Simulation summary

We ran r2SCAN on GaAl₄Sb₄As [No. 82] and found that its calculated smallest direct gap is 1.77 eV.
When SrCaO2 [P4/mmm] is calculated with HSE06, the calculated smallest direct gap is 4.94 eV and the calculated Eg^SOC is 4.90 eV.
We ran HSE06 on Ca6FeN5 [Pbcm] and found that its calculated smallest direct gap is 1.62 eV.
When HgBe₃Te₄ [No. 121] is calculated with HSEsol, the calculated smallest direct gap is 2.32 eV, the calculated Eg^SOC is 1.58 eV, the theoretical density is 6.26 g/cm3 and the energy relative to competing phases is 33 meV/atom.
When ErScSeS₂ [No. 62] is calculated with HSE06 (remark: 4f levels left out), the calculated smallest direct gap is 2.52 eV.
When (SOF₃)(BF₄) [No. 156] is calculated with HSE06+D3, the calculated smallest direct gap is 7.00 eV, the theoretical density is 1.67 g/cm3 and the energy relative to competing phases is 125 meV/atom.
We ran HSE06 on KCa₃GaAl₂Ge₃O₁₄ [No. 1] and found that its calculated smallest direct gap is 5.36 eV.
When MgZnTi₂O₆ [No. 146] is calculated with HSE06, the calculated smallest direct gap is 5.04 eV.
When TiSe3O8 [Ia-3] is calculated with HSE06, the calculated smallest direct gap is 4.00 eV.
We ran HSE06 on Na₂O [No. 225] and found that its calculated smallest direct gap is 3.50 eV.
When GeSe [No. 186] is calculated with HSEsol, the calculated smallest direct gap is 2.54 eV, the calculated Eg^SOC is 2.04 eV, the theoretical density is 3.96 g/cm3 and the energy relative to competing phases is 108 meV/atom. As measured, GeSe (Pnma) has a band gap of 1.08 eV (indirect) and a density of 5.6 g/cm³. As measured, GeSe (orthorhombic layered, Pnma) has a smallest direct gap of 1.21 eV (300 K, photoreflectance).
When AcOF [No. 216] is calculated with HSE06, the calculated smallest direct gap is 6.50 eV.
We ran HSE06 on Nb₃Sb₃O₁₃ [No. 8] and found that its calculated smallest direct gap is 4.02 eV, its calculated Eg^SOC is 3.94 eV, its theoretical density is 4.84 g/cm3 and its energy relative to competing phases is 17 meV/atom.
When Te₂O₅ [No. 4] is calculated with HSE06+D3, the calculated smallest direct gap is 3.68 eV, the calculated Eg^SOC is 3.40 eV, the theoretical density is 5.85 g/cm3 and the energy relative to competing phases is 1 meV/atom. Measurements on it find a density of 5.69 g/cm³.
We ran HSE06 on FeTaTe₃ [No. 11] and found that its calculated smallest direct gap is 0.47 eV.
When Pd₅Au₂O₈ [No. 2] is calculated with r2SCAN, the calculated smallest direct gap is 0.09 eV.